Task: estimate the r2SCAN+U result for copper orthoborate [P6/m].
Answer: mean atomic volume 17.3 Å3/atom
In experiments on Cu3(BO3)2 (P-1), the volume is 10.25 Å³/atom (diffraction).